Calculated properties

Mn2SeTe (space group P-6m2); PBEsol (remark: not the ground state); cell volume per atom 19 Å^3/atom
Mg3CdHgSSe4 (space group #6), (001) biaxial strain, ε = +1.2%; PBEsol; maximum first-shell Cd–neighbour separation r_max 2.646 Å; lattice strain Δd/d0 of the (001) planes -1.072 %
ordered HgS0.5Se0.5 (space group #166); PBE; crystal density 9.218 g/cc; average nearest-neighbor distance 2.829 Å; lattice constant a 4.019 Å; c-axis length 19.79 Å; mean bond length between the Hg site and its 6 nearest neighbours 2.847 Å
PtMoSe3Te (space group #156); PBE (remark: doubtful: it includes the strain energy of another functional's geometry); E_f -0.2 eV/atom
rorisite (CaFCl); PET-OMat-S (machine-learned potential); cell volume per atom 18 Å^3/atom; vs experimental value: volume = 17.23 Å³/atom (diffraction)
TaTi2N3 (space group #187); MACE-MPA-0 (machine-learned potential); lowest Γ-point phonon frequency excluding acoustic modes (imaginary reported as negative) 121.8 cm⁻¹
MnAu (space group Pm-3m), +1% uniaxial strain along [001]; PET-OMat-S (machine-learned potential); cell volume per atom 17 Å^3/atom
rock-salt germanium(II) selenide; PBEsol; longitudinal wave velocity of the polycrystalline aggregate 4.762 km s⁻¹; transverse wave speed cT in a polycrystalline solid 2.912 km s⁻¹; θD from elastic constants 344.2 K